Compound & Space group & System & Functional & Result & expt. \\
\hline
CaSi(OH)₆ & R3, #146 & - & r²SCAN+rVV10 & density 2.50 g/cm³; energy above competing phases 59 meV/atom; cohesive energy 4.54 eV/atom & - \\
NaTlZr₂Se₅ & P2₁/m, #11 & non-spin-polarized & r²SCAN+rVV10 & volume 27.2 Å³ per atom & - \\
La₃FeGe₅ & C2/m, #12 & - & r2SCAN meta-GGA & formation energy -0.65 eV per atom & - \\
LaAcTa₂O₈ & I4̄, #82 & - & HSE06 hybrid DFT & theoretical band gap 6.47 eV & - \\
YCuSe₂ & P3m1, #156 & - & r2SCAN meta-GGA & bulk modulus 68 GPa & - \\
PdBe₆P₂ & Immm, #71 & - & a learned potential, on a structure that the potential relaxed and DFT didn't & volume by a learned potential, on a structure that it relaxed and DFT didn't 11.58 Å³ per atom; formation energy by a learned potential, on a structure that it relaxed and DFT didn't -0.111 eV per atom; energy above rivals by a learned potential, on a structure that it relaxed and DFT didn't 264 meV per atom & - \\
Rb3Na2H5 & Immm & - & r2SCAN meta-GGA & bulk modulus 16 GPa & - \\
YFe & I41/amd & - & r2SCAN meta-GGA & theoretical band gap 0.00 eV & - \\
Ta₂W₅C₂ & I4/mmm, #139 & - & r2SCAN meta-GGA & formation energy -0.25 eV per atom & - \\
Ni₂In & P6₃/mmc, #194 & - & r2SCAN meta-GGA & formation energy 0.03 eV per atom & - \\
Cr₂UO₆ & Fddd, #70 & - & r²SCAN+rVV10 & volume 11.0 Å³ per atom & Cr2UO6 (P-31m): volume = 11.07 Å³/atom (diffraction) \\
KCa2Pt2 & I4/mmm & - & r2SCAN meta-GGA & density 6.07 g/cm³; energy above competing phases 201 meV/atom; cohesive energy 3.85 eV/atom; states at Fermi level 0.45 per eV per atom & - \\
Rb2MgSiSe4 & I-42m & - & r²SCAN+rVV10 & density 4.00 g/cm³; cohesive energy 3.60 eV/atom & - \\
CuF3 & R-3c & - & r²SCAN+rVV10 & formation energy -1.70 eV per atom & - \\
CsRbCl₂ & R3̄m, #166 & - & DFT (PBE) & theoretical least direct gap 4.82 eV & - \\
Sr₇La₂O₁₀ & R3̄m, #166 & - & r2SCAN meta-GGA & volume 17.2 Å³ per atom & - \\
U₃Fe₃Sb₄ & I4̄3d, #220 & - & DFT (PBE) & largest atomic moment 1.54 μB; magnetisation 0.01 T; size of the spin polarisation at Fermi level 64 % & - \\
Bi2InTe4 & R-3m & - & r²SCAN+rVV10 & volume 33.3 Å³ per atom & - \\
KMgH9C2O10 & P-1 & - & PBE0 & net magnetic moment 0.00 μB per atom & - \\
UAu₂Ga₂ & I4/mmm, #139 & - & DFT (PBE) & density 12.47 g/cm³; cohesive energy 3.73 eV/atom; states at Fermi level 1.03 per eV per atom & - \\
ZnAl₂Se₄ & Fd3̄m, #227 & - & HSE06 with spin-orbit coupling & theoretical band gap 2.41 eV & ZnAl2Se4 (I-4): band gap = 3.5 eV (single crystal, 298 K) \\
elpasolite Cs₂KAlF₆ & - & - & HSE06 hybrid DFT & net magnetic moment 0.00 μB per atom & - \\
Fr2Sr2BiAs & P4mm & - & the RPA on the volume (on PBEsol's orbitals) & volume by the RPA 45.44 Å³ per atom & - \\
Sr₃Re₂O₇ & I4/mmm, #139 & - & r²SCAN linear response, mean field & mean-field Néel temperature by linear response 1427 K & - \\